DFT results

LDA gives tetragonal Nb1 O6 Sr2 Zr1 (space group No. 123) a formation energy of -3.45 eV/atom.
SCAN gives tetragonal Pb1 Se5 Sn4 (space group No. 139) (under uniaxial strain of +2.25% in the [100] direction) a computed E_gap of 0.00 eV.
r2SCAN gives TaNbCN (space group P4/mmm) an a-axis lattice constant of 3.137 angstrom, a c lattice constant of 4.448 angstrom, a ρ_calc of 11.38 g/cm³ and a mean nearest-neighbour (NN) spacing of 2.218 angstrom.
PET-MAD-S 1.6 (machine-learned potential) predicts that tetragonal Ca1 Ge2 Pd2 (space group No. 139) has a V/N of 18.8 Å³ per atom.
rigid-ion Morse (force field) predicts that orthorhombic Ba1 Ca1 O6 Ti2 (space group No. 44) (remark: doubtful) has a V/N of 12.2 Å³ per atom.
PBEsol predicts that rhombohedral Al1 La2 O6 Sc1 (space group No. 148) ((0001) in-plane biaxial strain of -1.6%) has an elastic strain energy of 7.624 meV per atom and a mean in-plane normal stress in the tension-positive convention of -6.198 GPa.
PBE+D3(BJ) predicts that monoclinic S1 Se2 (space group No. 5) (remark: doubtful) has a direction-averaged optical dielectric constant of 13.10 and an orientationally averaged refractive index in the long-wavelength limit of 3.619.
MACE-MPA-0 (machine-learned potential) gives ThP2 (space group P4/nmm) a lowest Γ-point phonon frequency excluding acoustic modes (imaginary reported as negative) of -259.1 cm⁻¹.
rVV10 predicts that BiSbAs2O8 (space group Pm) (+2% uniaxial strain along [001]) has an elastic strain energy of 0.873 meV per atom and a uniaxial stress (+ tensile, − compressive) of 0.935 GPa.
PBE0 predicts that rhombohedral Ge1 Si4 (space group No. 166) has a computed smallest direct gap of 2.543 eV.
PBEsol predicts that NiAs-type SnCu (space group P63/mmc) (+2.25% uniaxial strain along [0001]) has a computed E_gap of 0.00 eV.
LDA gives orthorhombic PZT 50/50 (space group No. 25) (under uniaxial strain of -2% in the [001] direction) (remark: doubtful) an effective mass of electrons of 0.48 mₑ.
HSE06 predicts that trigonal As1 B4 P1 Sb2 (space group No. 156) has a computed smallest direct gap of 1.409 eV.
PBE gives orthorhombic Cd1 S1 Se4 Sn4 (space group No. 44) (constrained to the CdZn4SSe4 lattice) a mean nearest-neighbour (NN) spacing of 2.662 angstrom and a mean distance between the tin site and the 4 closest atoms of 2.781 angstrom.
HSE06 predicts that a nanosheet of Ge1 I4 Mg1 has an IP of 6.22 eV.
PBEsol predicts that tetragonal Al1 Cu3 Fe1 Pd3 (space group No. 115) ((001) in-plane biaxial strain of +1.6%) has a magnetic moment per atom of 0.46 μB per atom.
GW (G0W0 from PBE) gives α-lithium metaaluminate ((0001) in-plane biaxial strain of +0.75%) a computed E_gap of 9.03 eV.
r2SCAN gives a sheet of SnGaSbTe4 (remark: doubtful) a work function φ of 4.44 eV.
PET-OMAD-S (machine-learned potential) predicts that hcp copper (space group No. 194) ((0001) in-plane biaxial strain of +2%) has an elastic strain energy of 7.723 meV per atom and a mean in-plane normal stress in the tension-positive convention of 5.079 GPa.
PET-OMat-S (machine-learned potential) predicts that cubic manganese gallium nitride (space group No. 221) ((001) in-plane biaxial strain of +0.8%) has an elastic strain energy of 1.106 meV per atom and a mean in-plane normal stress in the tension-positive convention of 1.913 GPa.
PET-OMat-S (machine-learned potential) gives Sr2CoWO6 (space group I4/m) a V/N of 12.9 Å³ per atom. As measured, Sr2CoWO6 (P21/c) has a volume of 12.39 Å³/atom (diffraction).
WC gives farringtonite Mg3P2O8 (space group No. 14) ([100]–[010] shear strain: +4.5%) a computed smallest direct gap of 5.107 eV.
PBE gives RuNiCu (space group I4mm) (on the lattice of CoNiCu) a DOS near EF (about ±0.2 eV) of 1.064 states/eV per atom and a mean Fermi velocity ⟨vF⟩ of 3.261 10⁵ m/s.
PBE gives tetragonal Ge2 La1 Ru2 (space group No. 139) a DOS near EF (about ±0.2 eV) of 0.476 states/eV per atom.
PBEsol gives a nanosheet of Hf1 Se2 Te2 V1 a DOS near EF (about ±0.2 eV) of 0.521 states/eV per atom, a degree of spin polarisation around EF of 62.86 % and a largest atomic spin magnetic moment of 1.375 μB.
revPBE gives a nanosheet of Mg2 S1 Se6 Si1 (remark: doubtful: it includes the strain energy of another functional's geometry) a formation energy of -0.51 eV/atom.
HSE06@PBE predicts that trigonal magnesium orthosilicate (space group No. 164) has a computed smallest direct gap of 6.602 eV. Experimentally, Mg2SiO4 (forsterite, Pnma) has a band gap of 8.4 eV (single crystal).
PBEsol predicts that Be2ZnCd3S6 (space group P1) has a computed E_gap of 1.91 eV.
HSE06@PBE predicts that orthorhombic Ge1 Se2 Sn1 (space group No. 26) ((001) in-plane biaxial strain of +0.5%) has a computed E_gap of 1.15 eV.
SevenNet-0 (machine-learned potential) gives monoclinic Ge1 Nb1 Si3 Ti1 (space group No. 5) a lowest Γ-point phonon frequency excluding acoustic modes (imaginary reported as negative) of 100.3 cm⁻¹.
PBEsol predicts that cubic Al3 Ga1 Sb4 (space group No. 215) has a V/N of 29.0 Å³ per atom.
LDA gives hexagonal B1 Ga1 P2 (space group No. 187) a lowest Γ-point phonon frequency excluding acoustic modes (imaginary reported as negative) of -221.4 cm⁻¹.